Formula  Symmetry  System  experimental value  Theory  Remark  Result
ZnSnAsSb  R3m  -  -  DFT (PBEsol)  -  formation energy -0.05 eV/atom
ZnO  -  (10-10) slab, 11.2 Å thick film  -  PBEsol+D3(BJ)  -  surface energy 1.58 J/m2
SnGeSe4  P-3m1  neutral Se vacancy (next to 3 Sn), 24-atom cell, from the pure elements  -  MACE-MPA-0 (machine-learned potential)  doubtful: it includes the strain energy of another functional's geometry  formation energy 1.01 eV
TaPbSe2  P-6m2  W substituting for Ta, 11.1% W  -  DFT (PBE)  doubtful  density of states within about 0.4 eV of the Fermi level 0.343 states/eV per atom
Ge2Sn3  C2/m  -  -  DFT (PBEsol)  -  density of states within about 0.4 eV of the Fermi level 0.192 states/eV per atom
YGaO3  C2/m  -  -  DFT (PBEsol)  -  lattice constant a 13.25 Å; lattice constant b 3.355 Å; lattice constant c 6.109 Å; density 5.126 g/cm³; mean distance to the nearest neighbour 1.918 Å; β of the conventional cell 99.54 °
Ca2OsH6  Fm-3m  (111) slab, 4.1 Å thick film  -  DFT (PBEsol)  -  ionization potential 3.82 eV
TiMoN2  P-6m2  -  -  DFT (PBE)  -  formation energy -0.94 eV/atom
Al4PSb3  Pmm2  biaxially strained by +2% in the (001) plane  -  DFT (PBEsol)  -  lattice constant a 4.321 Å; lattice constant b 8.661 Å; lattice constant c 5.842 Å
GaSb  I-4m2  -  -  PET-OMAD-S (machine-learned potential)  -  volume 22.9 Å³/atom
FeCoNi  P3m1  (11-20) surface, 6.3 Å film  -  DFT (PBE)  -  work function 4.32 eV
tetragonal SnF2  -  (001) slab, 6.1 Å thick film  -  SevenNet-l3i5 (machine-learned potential)  -  surface energy 0.32 J/m2
ScAlIn2O6  R3  -  -  SevenNet-l3i5 (machine-learned potential)  -  formation energy -2.36 eV/atom
anti-CdI2-type Ag2F  -  (11-20) slab, 6.1 Å thick film  -  r2SCAN+SOC  -  density of states within about 0.2 eV of the Fermi level 0.121 states/eV per atom
Al2PAs  R3m  -  -  DFT-LDA  doubtful: it includes the strain energy of another functional's geometry  formation energy -0.53 eV/atom
SnSSe  P3m1  Br substituting for S (site 1 of 5), 20% Br  -  PBE+D3(BJ)  -  lattice constant a 3.785 Å; lattice constant c 29.82 Å; mean distance from the doped site to its 3 nearest neighbours 2.962 Å; change in volume per atom 2.876 %
BeCdZnSe3  P3m1  -  -  DFT (PBEsol)  -  volume 22.3 Å³/atom
Heusler TiFe2Sn  Fm-3m  neutral Sn-on-Ti antisite defect (Sn(Ti)), 32 atoms per supercell, pure elements as reference  -  DFT (PBEsol)  -  formation energy 2.33 eV
SiGe4C7  Cm  -  -  DFT (r2SCAN)  -  formation energy 0.80 eV/atom
CrFe2  Fmmm  (001) slab, 5.9 Å thick film  -  DFT (PBEsol)  not the ground state  density of states within about 0.2 eV of the Fermi level 1.222 states/eV per atom; spin polarisation near the Fermi level -0.51 %; largest spin moment on one atom 1.937 μB
AgP2VSe6  C2  sheet, 1 layer  -  r2SCAN+D3(BJ)  doubtful: the cells may differ in a second way, such as a distortion that only some of them made, so their differences needn't come from the stated change  electron affinity 5.11 eV
In4AlSb2As3  C2  -  -  DFT-LDA  doubtful: it includes the strain energy of another functional's geometry  energy of mixing from In4AlSb5 and In4AlAs5 in the I-4 structure 12.98 meV/atom
GeSi3C4  P3m1  As substituting for C (site 4 of 4), 1 in 16  -  PET-OMAD-S (machine-learned potential)  -  substitution energy 2.84 eV
Fe2CoNi  P4/mmm  (110) slab, 8.1 Å thick film  -  BLYP  doubtful: the cells may differ in a second way, such as a distortion that only some of them made, so their differences needn't come from the stated change  work function 4.25 eV
Ti3Cu2Al  Pmmn  -  -  DFT (r2SCAN)  -  density of states within about 0.4 eV of the Fermi level 0.534 states/eV per atom
Cd2ZnSSe2  I-4m2  -  -  HSE06@PBE  -  computed smallest direct gap 1.698 eV
MoVS3Te  Pm  -  -  DFT (r2SCAN)  doubtful  density of states within about 0.4 eV of the Fermi level 0.392 states/eV per atom; spin polarisation near the Fermi level -31.48 %
LiCdPtSn  F-43m  (110) slab, 9.2 Å thick film  -  DFT (r2SCAN)  doubtful  work function 4.01 eV
ZrTi3O8  Cmmm  neutral Zr-on-Ti antisite (site 2 of 2), 24-atom cell  -  PBE+D2  -  computed widest gap near the Fermi level 2.210 eV; computed gap between filled and empty levels 2.210 eV
hexagonal-diamond Ge  -  -  Ge (P63/mmc): a = 3.986, c = 6.577 Å (nanostructure, synchrotron X-ray diffraction); Ge (diamond cubic, Fd-3m): density 5.323 g/cm³ (293 K)  DFT (r2SCAN)  -  lattice constant a 3.996 Å; lattice constant c 6.600 Å; density 5.284 g/cm³; mean distance to the nearest neighbour 2.452 Å; shortest distance between two atoms other than H 2.452 Å
Si4Ge3C  P-43m  neutral C-on-Si antisite defect (C(Si)), simulation box of 32 atoms  -  GFN1-xTB (tight binding)  -  density of states within about 0.4 eV of the Fermi level 0.195 states/eV per atom
Fe2CoPt  Cmcm  (001) surface, 6.1 Å film  -  WC  -  work function 4.75 eV